HfTa3Si2 (Fmm2) by GGA-PBEsol → V/N 16.3 Å³/atom
Ga<sub>5</sub>N<sub>2</sub>P<sub>3</sub> (R3m, #160) by PET-MAD-S 1.6 (machine-learned potential) → V/N 16.5 Å³/atom
MgCd<sub>3</sub>HgO<sub>5</sub> (P1, #1) by DFT-LDA → V/N 15.1 Å³/atom
ScRh2NiB (P4/mmm), +1.5% biaxial strain in the (110) plane by HSE → V/N 13.1 Å³/atom
RbNaTeCl<sub>6</sub> (P312, #149) by GGA-PBEsol → V/N 32.9 Å³/atom
SrCa<sub>3</sub>F<sub>8</sub> (Pm-3m, #221) by GGA-PBEsol → V/N 13.9 Å³/atom
Ga3NSbAs (Cc) by HSE → V/N 20.0 Å³/atom
Sc3S4 (I4/mmm), +0.8% biaxial strain in the (100) plane by r²SCAN → V/N 20.0 Å³/atom
SnSi<sub>7</sub> (Pmm2, #25) by LAK → V/N 22.1 Å³/atom
H2SO4 (C2/c), at 3 GPa by PET-OMAD-S+D3(BJ) (machine-learned potential) → V/N 9.2 Å³/atom; vs lab value: H2SO4 (C2/c) at ambient pressure: volume = 11.15 Å³/atom (diffraction)
tetragonal AsCsP2Zn4 (P4/mmm) by PBEsol+SOC → V/N 21.3 Å³/atom
Mo8SiGe3 (P422) by GGA-PBEsol → V/N 14.8 Å³/atom